DFT results

| compound | space group | system | functional | remark | result | observed |
|---|---|---|---|---|---|---|
| InGaZnO4 | R3m, rhombohedral | Al at the Zn position (Al_Zn), 1 out of 4 | MACE-MPA-0 (machine-learned potential) | - | substitution energy -3.31 eV | - |
| (110)-oriented HfCoSi surface | F-43m, cubic | 6.1 Å slab | PBE | - | density of states within about 0.2 eV of the Fermi level 0.927 states/eV per atom; largest spin moment on one atom 0.001 μB | - |
| (100)-oriented Ta2O5 surface | Cmmm, orthorhombic | 3.9 Å slab | HSE06@PBE | - | ionization potential 7.99 eV | - |
| Mo2Se3Te | P3m1, trigonal | In at the Mo position (In_Mo) (next to 3 Se and 3 Te), 1 out of 8 | HSE06 | doubtful | net spin moment of the cell 0.500 μB; largest spin moment on one atom 0.098 μB | - |
| TaWO4 | Cmmm, orthorhombic | - | PBE | - | density of states within about 0.2 eV of the Fermi level 0.432 states/eV per atom | - |
| In2GaAl2P5 | R3m | (11-20) surface, 8.0 Å film | HSE06+D3(BJ) | - | ionization potential 5.92 eV | - |
| orthorhombic NiGe | Pnma | - | PET-MAD-S 1.6 (machine-learned potential) | - | volume 13.3 Å³ per atom | volume = 13.40 Å³/atom (diffraction) |
| SnO2 | P3121, trigonal | - | HSE06@PBE | - | theoretical band gap 3.45 eV | SnO2 (P42/mnm): band gap = 3.6 eV (n-type) |
| (11-20)-oriented Al2NP surface | R3m, rhombohedral | 3.4 Å slab | RPBE | - | ionization potential 5.68 eV | - |
| (010)-oriented In2ScAlN4 surface | Cm, monoclinic | 6.9 Å slab | PBE | - | ionization potential 4.92 eV | - |
| (010)-oriented PtPdSi2 surface | Pmc21, orthorhombic | 18.2 Å slab | PBE | - | density of states within about 0.2 eV of the Fermi level 0.421 states/eV per atom | - |
| In6Te3Se2S | Cm, monoclinic | isolated sheet, 2 monolayers | LDA | doubtful | ionization potential 5.27 eV | - |
| 3R-MoS2 | R3m | sheet, 3 layers | PBEsol | doubtful | ionization potential 5.36 eV | MoS2 (2H monolayer, P63/mmc): ionisation energy = 6.02 eV (monolayer, UPS) |
| Co3Ru | Pm-3m, cubic | - | PET-OMat-S (machine-learned potential) | - | transverse speed of sound in a polycrystal 3.265 km/s; elastic Debye temperature 472.2 K | - |
| InGa3Sb4 | P-43m, cubic | - | PBE | doubtful | shear modulus (Hill average) 17.38 GPa; Young's modulus (Hill average) 45.87 GPa; highest zone-centre vibration of the computed cell 188.4 cm⁻¹; Poisson's ratio (Hill average) 0.320; Vickers hardness (empirical estimate) 2.624 GPa; longitudinal speed of sound in a polycrystal 3.510 km/s | - |
| (010)-oriented LiCaN surface | Pnma, orthorhombic | 7.3 Å slab | TPSS | - | ionization potential 2.94 eV | - |
| Ga3AlN4 | P-43m | neutral Al-on-Ga antisite, 32-atom cell | PBEsol | - | mean outward shift of the defect site's first shell of neighbours -0.048 Å; largest shift of a host atom 0.048 Å | - |
| beta′-CuZn | - | - | PBE | - | lattice constant a 2.968 Å; density 8.189 g/cm³; mean distance to the nearest neighbour 2.570 Å; mean distance from Cu to its 8 nearest neighbours 2.570 Å | a = 2.94 Å (β-brass, CsCl type, 298 K), density = 8.32 g/cm³ (zhanghengite, calculated from X-ray cell) |
| Ta2TiGe2Si4 | C222, orthorhombic | - | SevenNet-l3i5 (machine-learned potential) | - | shear modulus (Hill average) 73.73 GPa; Young's modulus (Hill average) 189.3 GPa; highest zone-centre vibration of the computed cell 364.6 cm⁻¹; energy of mixing from Ta3Ge2Si4 and Ti3Ge2Si4 in the C222 structure -1.117 meV/atom | - |
| (11-20)-oriented CsRb3IrCuC4 surface | P3m1, trigonal | 10.9 Å slab | HSE06 | - | ionization potential 2.16 eV | - |
| FeB | Pnma | (001) surface, 4.0 Å film | MS2 | - | density of states within about 0.2 eV of the Fermi level 0.246 states/eV per atom; spin polarisation near the Fermi level -28.90 %; largest spin moment on one atom 2.370 μB | - |
| h-TiAl2 | - | - | MACE-MPA-0 (machine-learned potential) | - | volume 15.8 Å³ per atom | volume = 16.09 Å³/atom (diffraction) |
| (10-10)-oriented CsZrBr3 surface | P63/mmc, hexagonal | 6.9 Å slab | PBEsol | - | mean distance to the nearest neighbour 2.922 Å; distance between the film's outermost nuclei 4.720 Å; shortest distance between two atoms 2.761 Å | - |
| iridarsenite (IrAs2) | - | (010) surface, 9.1 Å slab | PBEsol | - | work function 4.95 eV | - |
| Si2AsP | Cm, monoclinic | - | PET-OMat-S+D3(BJ) (machine-learned potential) | - | shear modulus (Hill average) 31.43 GPa; Young's modulus (Hill average) 72.33 GPa; Poisson's ratio (Hill average) 0.151 | - |
| alpha-quartz GeO2 | P3121 | (0001) surface, 11.5 Å film | HSE06@PBE | - | theoretical band gap 5.13 eV | bulk GeO2 (hexagonal, quartz type, P3121): band gap = 6.6 eV |
| (11-20)-oriented Ga3AsSb2 surface | P3m1, trigonal | 8.5 Å slab | PBE | - | electron affinity 3.95 eV | - |
| GaAlP2 | P-4m2, tetragonal | - | r2SCAN | - | elastic constant C44 69.22 GPa; Poisson's ratio (Hill average) 0.246; longitudinal speed of sound in a polycrystal 7.079 km/s; transverse speed of sound in a polycrystal 4.106 km/s; elastic Debye temperature 496.3 K | - |
| MgCu4Sn | F-43m, cubic | - | PBE | - | lattice constant a 7.087 Å | a = 7.044 Å (cubic, ordered Cu2Mg (C15) type, X-ray diffraction) |
| Ti5SiN8 | I-4, tetragonal | - | HSE06 | - | theoretical widest gap near the Fermi level 2.143 eV; theoretical gap between filled and empty levels 2.143 eV | - |
| Sb4Se3Te3 | C2/m, monoclinic | - | PET-OMat-S (machine-learned potential) | - | lowest optical phonon at the zone centre (negative if imaginary) 31.61 cm⁻¹ | - |
| Pb5Sn2S4Se3 | C2, monoclinic | - | PBE | - | theoretical gap between filled and empty levels 0.030 eV | - |